At the r2SCAN level, NaCaTlSi (F-43m) shows a theoretical density of 4.971 g/cm^3, a mean nearest-neighbor separation of 3.177 Å, a lattice constant a of 7.337 Å and a mean distance between the silicon site and the 8 closest atoms of 3.177 Å.

At the r2SCAN level, Pt3Cu4Sn (C2/m) shows a theoretical density of 14.09 g/cm^3, a mean nearest-neighbor separation of 2.639 Å, a lattice constant a of 8.501 Å, a b of 3.886 Å, a c lattice constant of 7.644 Å and a lattice angle β of the conventional cell of 116.5 degrees.

According to HSE06, TlCdF3 (Pm-3m) (remark: doubtful: two programs disagree under PBEsol) has a theoretical density of 6.999 g/cm^3, a mean nearest-neighbor separation of 2.414 Å, a lattice constant a of 4.459 Å and a mean distance between the cadmium site and the 6 closest atoms of 2.230 Å. Experimentally, it has a density of 7.309 g/cm³ (perovskite (cubic), 298 K, X-ray) and a = 4.395 Å (X-ray diffraction).

At the HSE06 level, AgRbK2Cl4 (P2/m) shows a theoretical density of 2.703 g/cm^3, a mean nearest-neighbor separation of 2.854 Å, a lattice constant a of 7.577 Å, a b of 4.577 Å, a c lattice constant of 7.656 Å and a lattice angle β of the conventional cell of 107.0 degrees.

According to r2SCAN, Ga5P2AsSb2 (I-4m2) has a theoretical density of 5.051 g/cm^3, a mean nearest-neighbor separation of 2.476 Å, a lattice constant a of 4.081 Å, a c lattice constant of 28.78 Å and a mean distance between the gallium site and the 4 closest atoms of 2.500 Å.

According to r2SCAN+D3(BJ), Pt2S3Te (P-1) has a theoretical density of 8.186 g/cm^3, a mean nearest-neighbor separation of 2.431 Å, a lattice constant a of 6.426 Å, a b of 6.592 Å and a c lattice constant of 7.308 Å.

At the r2SCAN level, Ti6W5Al (Immm) shows a theoretical density of 10.66 g/cm^3, a mean nearest-neighbor separation of 2.677 Å, a lattice constant a of 4.547 Å, a b of 6.321 Å, a c lattice constant of 13.37 Å and a mean distance between the aluminum site and the 8 closest atoms of 2.812 Å.

At the r2SCAN level, Pd4FeNi4 (I4/mmm) shows a theoretical density of 10.36 g/cm^3, a mean nearest-neighbor separation of 2.510 Å, a lattice constant a of 7.832 Å, a c lattice constant of 3.746 Å and a mean distance between the iron site and the 12 closest atoms of 2.557 Å.